Calculated properties

We ran GGA-PBEsol on La2NiPtO6 (C2/m) (spins parallel) and found that its net magnetic moment μ is 0.2 μB/atom.
When CuCaSb (P6₃/mmc) is calculated with vdW-DF-cx, the cell volume per atom is 23 Å^3/atom. As measured, it has a volume of 23.29 Å³/atom (diffraction).
We ran WC on SnScBr₅ (Immm) (remark: doubtful: it includes the strain energy of another functional's geometry) and found that its enthalpy of formation is -1.3 eV per atom.
When Ag4Co3IrTe8 (R-3m) (-3% biaxial strain in the (0001) plane, other dimensions held) is calculated with r²SCAN+SOC, the density of states N(E) averaged over approximately EF ± 0.4 eV is 0.356 states/eV per atom.